When Pb2CdSnSe4 (space group R3m) is calculated with PET-MAD-S 1.6 (machine-learned potential), the Voigt–Reuss–Hill shear modulus is 19.21 GPa, the isotropic Young's modulus in the Voigt–Reuss–Hill (VRH) scheme is 51.30 GPa, the C11 is 73.01 GPa, the C12 is 41.94 GPa, the C13 is 40.08 GPa and the C33 is 75.69 GPa. We ran DFT (r2SCAN) on ordered Ba0.25Sr0.75O (space group Pm-3m) and found that its calculated E_g^dir is 2.932 eV. We ran OFR2 on L12 PdCu3 (space group Pm-3m) (+0.75% uniaxial strain along [110]) and found that its E_strained − E_unstrained is 0.411 meV/atom and its uniaxial stress (tension positive) is 1.135 GPa. When the W-Ag compound WAg (space group Pm-3m) (at 6 GPa) is calculated with PBEsol+SOC, the DOS near E_F (about ±0.2 eV) is 1.186 states/eV per atom and the mean Fermi velocity ⟨v_F⟩ is 3.559 10⁵ m/s. We ran DFT-LDA on the niobium molybdenum nitride NbMoN2 (space group P-6m2) and found that its DOS near E_F (about ±0.2 eV) is 0.453 states/eV per atom and its mean Fermi velocity ⟨v_F⟩ is 4.847 10⁵ m/s. When ordered RbPbP0.5As0.5 (space group P3m1) is calculated with DFT (r2SCAN), the CBM effective mass is 0.26 m₀. When ZnSbP (space group P3m1) is calculated with DFT (r2SCAN), the DOS near E_F (about ±0.2 eV) is 0.341 states/eV per atom and the mean Fermi velocity ⟨v_F⟩ is 9.113 10⁵ m/s. We ran hybrid DFT (HSE06) on the Y-Ni-Sn compound Y3Ni3Sn (space group Cmcm) and found that its calculated E_gap is 0.00 eV. We ran DFT (PBEsol) on the scandium iron zinc germanide Sc2FeZn4Ge2 (space group I4/mmm) and found that its average volume per atom is 16.4 Å³ per atom. In the lab, Mn2FeMoO6 (R3) shows an ordered moment of 4 μB (for Mn, 10 K, powder neutron diffraction). We ran DFT (PBEsol) on the manganese iron molybdenum oxide Mn2FeMoO6 (space group R3) (remark: doubtful: the run may have ended in a false, metastable or unconverged electronic or spin state) and found that its highest spin magnetic moment among all atomic sites is 3.692 Bohr magnetons. As measured, SiC (phase not stated) has a density of 3160 kg/m³ (293 K, high purity). When silicon carbide (SiC) (space group P-4m2) is calculated with DFT (r2SCAN), the a is 2.919 angstrom, the c-axis lattice parameter is 9.914 angstrom, the calculated density is 3.153 g/cc and the average distance from each atom to its closest neighbor is 1.798 angstrom. We ran BEEF-vdW on the uranium iridium antimonide UIrSb (space group F-43m) and found that its C12 is 86.54 GPa, its C44 is 30.99 GPa, its highest spin magnetic moment among all atomic sites is 2.055 Bohr magnetons, its Hill-averaged Poisson ratio is 0.359, its longitudinal wave speed c_L in a polycrystal is 3.639 km/s and its S-wave velocity of the polycrystalline material is 1.707 km/s. We ran TASK on Pb2ScBiO6 (space group Fm-3m) and found that its calculated E_gap is 3.15 eV. We ran DFT (r2SCAN) on the sodium bismuth chloride NaBiCl6 (space group R-3m) and found that its CBM effective mass is 0.53 m₀. We ran optPBE-vdW on the Pd-Ga-Pb compound Pd2GaPb3 (space group Fmm2) and found that its DOS near E_F (about ±0.2 eV) is 0.453 states/eV per atom. We ran vdW-DF2 on the titanium nickel arsenide Ti6NiAs2 (space group P-62m) and found that its calculated E_gap is 0.00 eV. When ordered ReSe0.75Te1.25 (space group Cm) is calculated with r2SCAN+rVV10, the calculated density is 9.555 g/cc, the average distance from each atom to its closest neighbor is 2.579 angstrom, the a is 28.20 angstrom, the unit-cell parameter b is 3.292 angstrom, the c-axis lattice parameter is 6.215 angstrom and the angle β between the conventional lattice vectors a and c is 102.7 degrees. When the palladium silicide PdSi2 (space group C2/m) is calculated with DFT (PBEsol), the average volume per atom is 15.4 Å³ per atom. We ran SCAN+rVV10 on CoIr3 (space group Pm-3m) and found that its DOS near E_F (about ±0.2 eV) is 1.221 states/eV per atom and its mean Fermi velocity ⟨v_F⟩ is 4.461 10⁵ m/s. When BaAuCu2 (space group R-3m) is calculated with hybrid DFT (HSE06), the Debye characteristic temperature from elastic data is 157.8 K. When ReTe2Cl12 (space group P-1) (-2.4% uniaxial strain along [001]) is calculated with hybrid DFT (HSE06), the magnetic moment is 0.20 μB/atom. When the barium bismuth oxide Ba2Bi2O5 (space group P21/c) (at 3 GPa) is calculated with r2SCANh, the calculated E_gap is 2.75 eV. When SiS2 (I-42d) is measured, the volume is 21.34 Å³/atom (diffraction). When CdI2-type silicon disulfide (space group P-3m1) is calculated with r2SCAN+D3(BJ), the average volume per atom is 18.0 Å³ per atom. When Ag2CdSTe (space group P3m1) is calculated with DFT (PBEsol), the average volume per atom is 23.7 Å³ per atom. We ran DFT (r2SCAN) on La2S2HF (space group Pmma) and found that its relative energy vs. P-6m2 ordering is 3.976 meV/atom. We ran EAM (force field) on beta1-Cu3Al (space group Fm-3m) (-0.5% uniaxial strain along [111]) and found that its E_strained − E_unstrained is 0.242 meV/atom and its uniaxial stress (tension positive) is -1.422 GPa. When the Fe-Mn-Ni compound Fe2Mn5Ni3 (space group C2/m) (on the lattice of Fe2Pt5Ni3) is calculated with DFT (PBEsol), the calculated E_gap is 0.00 eV. We ran rSCAN on V4Fe2NiPtSn4 (space group I-4) (on the lattice of Nb4Fe2NiPtSn4) and found that its calculated E_g^dir is 0.666 eV. When the tungsten aluminum oxide WAlO4 (space group C2/m) (+3% biaxial strain in the (100) plane, other dimensions held) is calculated with DFT (r2SCAN) (remark: doubtful), the hole effective mass (harmonic mean over directions) is 7.178 m₀. We ran hybrid DFT (HSE06) on Li2USe3 (space group C2/m) and found that its magnetic moment is 0.33 μB/atom. We ran rVV10 on the lithium rhenium iodide Li2ReI6 (space group P-31m) (remark: not the ground state) and found that its Voigt–Reuss–Hill shear modulus is 7.92 GPa, its isotropic Young's modulus in the Voigt–Reuss–Hill (VRH) scheme is 20.45 GPa, its C11 is 37.50 GPa, its C12 is 11.42 GPa, its C13 is 6.62 GPa and its C33 is 26.44 GPa. When C2H2N6O4 (space group P21/c) (at 3 GPa) is calculated with rVV10, the calculated E_gap is 2.74 eV.